Simulation summary

At the MACE-MPA-0 (machine-learned potential) level, orthorhombic ordered Sc0.2In0.6Al0.2N (Imm2) ((001)-plane biaxial strain: +3%) shows a volume of 14.7 Å³/atom.
According to AM05, tetragonal MnFe2Pt9 (P4/mmm) (remark: not the ground state) has a density of states within about 0.4 eV of the Fermi level of 0.984 states/eV per atom, a spin polarisation near the Fermi level of -25.40 % and a largest spin moment on one atom of 3.749 μB.
At the hybrid DFT (HSE06) level, trigonal Pb6IrO (P-31m) shows a lowest optical phonon at the zone centre (negative if imaginary) of -139.4 cm⁻¹.
At the DFT (PBEsol) level, CdTi2C (R-3m) shows a density of states within about 0.2 eV of the Fermi level of 0.497 states/eV per atom and a mean Fermi velocity of 3.218 10⁵ m/s.
According to DFT (PBEsol), a sheet of PbFI (+1% uniaxial strain in its plane, at right angles to a shortest lattice vector) has an ionization energy of 6.52 eV.
According to DFT (r2SCAN), tetragonal URh2Ge2 (I4/mmm) (+1.6% uniaxial deformation along [100]) has a density of states within about 0.4 eV of the Fermi level of 0.784 states/eV per atom, a spin polarisation near the Fermi level of 26.33 %, a largest spin moment on one atom of 2.618 μB, an energy relative to the unstrained cell of -11.30 meV/atom and a uniaxial stress, positive in tension of 2.523 GPa.
At the r2SCAN+D3(BJ) level, monoclinic C2H2N6O4 (P21/c) (external pressure of 4 GPa) shows a lowest optical phonon at the zone centre (negative if imaginary) of 49.60 cm⁻¹.
At the DFT (PBEsol) level, tetragonal ordered Sr0.5Ca0.5Se2 (P4/nbm) (using the SrCaTe4 cell parameters) shows a median energy of the optical transitions of 4.270 eV.
According to DFT (r2SCAN), GaO (Imm2) has a hole mass (harmonic mean over directions) of 0.560 m_e, a shear modulus (Hill average) of 43.96 GPa, a Young's modulus (Hill average) of 109.8 GPa, a Poisson's ratio (Hill average) of 0.249 and a longitudinal speed of sound in a polycrystal of 5.335 km/s.
According to DFT (r2SCAN), rhombohedral Ga2AlB2P5 (R3m) (+2% uniaxial deformation along [0001]) has a volume of 17.0 Å³/atom.
At the hybrid DFT (HSE06) level, rhombohedral Cu2NbVO6 (R3) (-4.5% uniaxial deformation along [0001]) shows a calculated smallest direct gap of 1.872 eV, an energy relative to the unstrained cell of 8.839 meV/atom and a uniaxial stress, positive in tension of -5.420 GPa.
At the SevenNet-0 (machine-learned potential) level, BaIrF6 (R-3m) (-3% uniaxial strain along [11-20]) shows a volume of 15.6 Å³/atom. In experiments on unstrained BaIrF6 (R-3), the volume is 14.38 Å³/atom (293 K, diffraction).
According to hybrid DFT (HSE06), Cs3Nb2S11 (C2/c) has a calculated band gap of 2.42 eV.
According to DFT (PBEsol), monoclinic ordered GeS0.25Se0.25Te0.5 (C2/m) has an energy of formation of -0.17 eV/atom.
According to GW (G0W0@HSE06), monoclinic Ag2CdGeTe3S (Cm) (Cm atomic arrangement with 67% mixed pairs) has a calculated band gap of 0.67 eV.
At the PET-OMat-S (machine-learned potential) level, cubic Mn2CuIn (F-43m) shows an energy of formation of 0.25 eV/atom.